[DFT (PBEsol)] zinc-blende ZnS, (001) in-plane biaxial strain of +1.6%: density = 4.156 g/cm³, mean distance to the nearest neighbour = 2.330 Å, shortest distance from S to its first shell of neighbours = 2.330 Å, longest distance from S to its first shell of neighbours = 2.330 Å, strain normal to the (001) plane = -1.968 %; vs experiment: unstrained ZnS (cubic (-43m), F-43m): density = 4.087 g/cm³ (single crystal)
[PBE+U] CaMn₂Ta₂O₉ (Cmc2₁): volume = 12.9 Å³/atom
[DFT (PBE)] Ni₂HgSi (P4/mmm), at 16 GPa: lattice constant a = 2.783 Å, lattice constant c = 6.395 Å, density = 11.60 g/cm³, mean distance to the nearest neighbour = 2.442 Å, shortest distance from Ni to its first shell of neighbours = 2.334 Å, longest distance from Ni to its first shell of neighbours = 2.783 Å
[DFT (PBEsol)] L10 NiFe (P4/mmm), +3% (100) biaxial strain, out-of-plane dimension fixed: density of states within about 0.2 eV of the Fermi level = 0.660 states/eV per atom, mean Fermi velocity = 4.518 10⁵ m/s, spin polarisation near the Fermi level = -44.67 %, largest spin moment on one atom = 2.628 μB, energy relative to the unstrained cell = 28.80 meV/atom, mean in-plane stress, positive in tension = 13.51 GPa; vs experiment: unstrained Fe0.5Ni0.5 (alloy, Fm-3m): ordered moment = 2.6 μB (for Fe, neutron diffraction and magnetometry)
[DFT (r2SCAN)] palladium diantimonide (Pa3̄) (remark: without LO-TO splitting): top optical phonon = 189 cm-1
[PET-MAD-S 1.6 (machine-learned potential)] Ge₃Si (P3m1), under uniaxial strain of -1% in the [0001] direction: energy relative to the unstrained cell = 1.041 meV/atom, uniaxial stress, positive in tension = -1.522 GPa
[DFT (PBE)] cubic Cs₂NaFeF₆: lowest optical phonon at the zone centre (negative if imaginary) = 73.73 cm⁻¹
[AM05] NbW₂Mo (P2/m): density of states within about 0.2 eV of the Fermi level = 0.414 states/eV per atom, mean Fermi velocity = 7.811 10⁵ m/s
[DFT (r2SCAN)] rock-salt titanium carbide (Fm3̄m): volume = 10.2 Å³/atom; vs experiment: volume = 10.13 Å³/atom (diffraction)
[PET-OMAD-S (machine-learned potential)] Ge5Si3 (Cm), -3% biaxial strain in the (001) plane: volume = 20.7 Å³/atom
[LAK] Co₃NiSi₈ (Cmmm): density of states within about 0.4 eV of the Fermi level = 0.248 states/eV per atom
[GW (G0W0@PBE)] zinc-blende AlP (F-43m), +1% biaxial strain in the (111) plane: theoretical band gap = 2.26 eV; vs experiment: unstrained AlP (cubic, F-43m): band gap = 2.42 eV
[DFT (r2SCAN)] Co₃Cu (P6̄m2): density of states within about 0.2 eV of the Fermi level = 0.892 states/eV per atom, mean Fermi velocity = 2.923 10⁵ m/s, spin polarisation near the Fermi level = -70.69 %, largest spin moment on one atom = 1.857 μB
[SevenNet-l3i5+D3(BJ) (machine-learned potential)] hexagonal lanthanum oxide (P3̄m1), +2% axial strain along [0001] at fixed cross-section: energy relative to the unstrained cell = 2.543 meV/atom, uniaxial stress, positive in tension = 2.487 GPa
[hybrid DFT (HSE06)] CaTiO3 (Pm-3m), on the lattice of CaZrO3: theoretical band gap = 2.87 eV; vs experiment: CaTiO3 (Pnma): band gap = 3.4 eV (n-type)
[DFT (PBEsol)] Sc₂OSeTe (P1): energy of formation = -1.99 eV/atom
[DFT (PBE)] InGaTe2, sheet (remark: doubtful): electron affinity = 4.21 eV
[DFT (r2SCAN)] BaSr₂Sn₃O₉ (P4/mmm), +2.4% axial strain along [110] at fixed cross-section: mean distance to the nearest neighbour = 2.220 Å, shortest distance from Sr to its first shell of neighbours = 2.882 Å, longest distance from Sr to its first shell of neighbours = 2.961 Å
[SevenNet-0 (machine-learned potential)] La₃TiAl₂O₉ (Cmmm), (001) in-plane biaxial strain of -0.8%: energy relative to the unstrained cell = 1.268 meV/atom, mean in-plane stress, positive in tension = -2.220 GPa
[DFT (PBE)] Mo₂GeO₂, atomically thin sheet: density of states within about 0.2 eV of the Fermi level = 0.934 states/eV per atom
[DFT (PBE)] Na₂Bi₂S₃Se (Imm2), under uniaxial strain of +0.8% in the [001] direction: energy relative to the unstrained cell = 0.176 meV/atom, uniaxial stress, positive in tension = 0.372 GPa
[GLLB-SC] Ga₄TeSeS₂, atomically thin sheet: hole mass (harmonic mean over directions) = 0.236 m_e
[rev-vdW-DF2] GeSi2C2 (R3m), at 4.5 GPa: theoretical band gap = 0.00 eV
[DFT (r2SCAN)] Ti2MoPtSi4 (Pm), +2% biaxial strain in the (001) plane: volume = 14.7 Å³/atom
[HSE06@PBE] wurtzite gallium phosphide, +1% axial strain along [112̄0] at fixed cross-section: theoretical band gap = 2.04 eV; vs experiment: GaP (wurtzite, P63mc): band gap = 2.13 eV (nanostructure, 4 K)
[DFT (r2SCAN)] double perovskite La₂NiRuO₆: largest spin moment on one atom = 1.600 μB
[DFT (PBEsol)] W₃MoO₁₂ (Pmm2), under uniaxial strain of +3% in the [010] direction: longest distance from O to its first shell of neighbours = 1.906 Å, mean transverse strain = -1.091 %
[DFT (r2SCAN)] Ti₂Si₃C₅ (R3m), under uniaxial strain of +0.8% in the [11̄00] direction: lattice constant a = 3.188 Å, lattice constant c = 39.33 Å, density = 3.473 g/cm³, mean distance to the nearest neighbour = 1.925 Å, shortest distance from C to its first shell of neighbours = 1.860 Å, longest distance from C to its first shell of neighbours = 2.092 Å
[DFT (PBEsol)] Si₂SnGe (P31m), (0001) in-plane biaxial strain of -2%: energy relative to the unstrained cell = 10.57 meV/atom, mean in-plane stress, positive in tension = -3.660 GPa
[DFT-LDA] TaVS₅ (Pmm2), at 3 GPa: volume = 19.3 Å³/atom
[revPBE+D3] BiSb₃Te₆ (R3m) (remark: doubtful: so small a gap may close between the k-points): theoretical band gap = 0.08 eV; vs experiment: BiSb3Te6 (alloy, R-3m): band gap = 0.17 eV (FTIR absorption edge)
[PET-OMat-S (machine-learned potential)] Ta₂Nb₃P₅ (P6̄m2): energy of formation = -0.96 eV/atom